ordered GaAs₀.₂₅Sb₀.₇₅ (I4̄2m, #121)
functional: DFT (r2SCAN)
elastic constant C33: 91.19 GPa
elastic constant C44: 46.30 GPa
Poisson's ratio (Hill average): 0.236
Vickers hardness (empirical estimate): 5.557 GPa
longitudinal speed of sound in a polycrystal: 4.405 km/s
transverse speed of sound in a polycrystal: 2.591 km/s

C20H14N4 (P-1)
functional: PET-OMAD-S+D3(BJ) (machine-learned potential)
volume: 9 Å³/atom
lab value: volume = 10.10 Å³/atom (150 K, diffraction)

HfZrLiCuSn4 (Pmm2)
functional: DFT (r2SCAN)
density: 8.396 g/cm³
mean distance to the nearest neighbour: 2.805 Å
lattice constant a: 4.144 Å
lattice constant b: 4.161 Å
lattice constant c: 9.348 Å
mean distance from the Li site to its 12 nearest neighbours: 2.904 Å

Mg₂Si (Pnma, #62), uniaxial strain ∥ [001]: -0.8%
functional: DFT (r2SCAN)
longest distance from Si to its first shell of neighbours: 3.065 Å
mean transverse strain: 0.169 %

InIrCa₂O₆ (C2/m, #12)
functional: MACE-MPA-0 (machine-learned potential)
bulk modulus: 135 GPa

Al₅GaP₅As (P3m1, #156), under biaxial strain of -1.2% in the (0001) plane
functional: hybrid DFT (HSE06)
calculated band gap: 1.8 eV

CuCo₂Ta (Fm3̄m, #225)
functional: DFT-PBEsol
remark: without LO-TO splitting
highest zone-center phonon: 252 cm-1

BaCu2Bi4 (Cmmm), +0.8% biaxial strain in the (010) plane
functional: r2SCAN+D3(BJ)
volume: 28 Å³/atom

IrTiSi (P6̄2m, #189)
functional: DFT (LDA)
density of states within about 0.2 eV of the Fermi level: 0.690 states/eV per atom

ReMo3SSe7 (Pm)
functional: rev-vdW-DF2
formation energy: -0.6 eV/atom

InAu₆Sr₂ (Fm3̄m, #225), at 2 GPa
functional: DFT (r2SCAN)
volume: 23 Å³/atom

AlNaO₂ (P6₃/mmc, #194), lattice parameters set to AgAlO₂ values
functional: PBEsol+D3
electron effective mass: 0.36 m_e